Simulation summary

Compound & Symmetry & Case & Functional & Remark & Result & observed \\
\hline
AsBOV & P4/nmm & - & PBEsol & - & D(E) averaged from about 0.2 eV below to about 0.2 eV above E_F 0.458 states/eV per atom; spin polarization P close to the Fermi level 63.57 %; largest local magnetic moment (spin contribution) 2.263 Bohr magnetons & - \\
Bi3Ca7O2 & I4/mmm & (001) biaxial strain, ε = +1.6% & HSE06 & - & calculated bandgap energy 0.00 eV & - \\
NbPb6V2 & C222 & - & revTPSS & - & D(E) averaged from about 0.2 eV below to about 0.2 eV above E_F 0.745 states/eV per atom; spin polarization P close to the Fermi level 6.30 %; largest local magnetic moment (spin contribution) 2.271 Bohr magnetons & - \\
BaNiO3 & P63mc & (0001) biaxial strain, ε = +2.25% & PBEsol+DMFT & - & largest persistent d-electron local moment in the paramagnet 0.000 Bohr magnetons; maximum equal-time d-shell moment 1.183 Bohr magnetons & - \\
Ba2BiO6Ta & C2/m & ε_[001] = +0.75%, uniaxial & GW (G₀W₀@HSE06) & - & calculated bandgap energy 3.78 eV & Ba2BiO6Ta (R-3): band gap 3.2 eV (film, 40 nm, optical absorption) \\
HfNiO6Sr2 & Fm-3m & - & PBEsol+DMFT & - & largest persistent d-electron local moment in the paramagnet 0.000 Bohr magnetons; maximum equal-time d-shell moment 1.169 Bohr magnetons & - \\
LiMnNaS2 & Cm & - & r2SCAN & - & net magnetization 0.00 μ_B/atom & - \\
O & Cmcm & started as P-1 & DD-PBE0 & - & calculated smallest direct gap 1.906 eV & - \\
CaO8P2Ti & C2/m & - & MACE-MPA-0 (machine-learned potential) & - & heat of formation -2.87 eV atom⁻¹ & - \\
Li2CuPS4 & I-42m & - & SOGGA11 & - & median energy of optical excitations 5.918 eV & - \\
AlGaIn2Se4 & P1 & - & PBEsol & - & length of lattice vector a 6.178 Å; length of lattice vector b 6.265 Å; unit cell dimension c 6.819 Å; D_calc 5.200 g/cc; average nearest-neighbor distance 2.570 Å & - \\
Fr3CuAg2As2 & C2/m & - & PBEsol & without LO-TO splitting & maximum zone-center phonon frequency (no LO-TO splitting) 272 cm^-1 & - \\
ILa2O4Yb & P4/mmm & (001) biaxial strain, ε = +3% & EV93 & 4f levels left out & calculated bandgap energy 3.29 eV & - \\
alpha-tetrathiafulvalene (C6H4S4) & - & at 1 GPa & PET-MAD-S 1.6+D3(BJ) (machine-learned potential) & - & V/N 12.4 Å^3/atom & C6H4S4 (P21/c) at ambient pressure: volume 13.85 Å³/atom (98 K, diffraction) \\
hexagonal O3W & P6/mmm & - & HSE06 & doubtful & direction-averaged hole mass m_h (harmonic mean) 1.739 m_e & - \\
Ni4Rh & I4/m & - & r2SCAN & - & net magnetization 0.78 μ_B/atom & - \\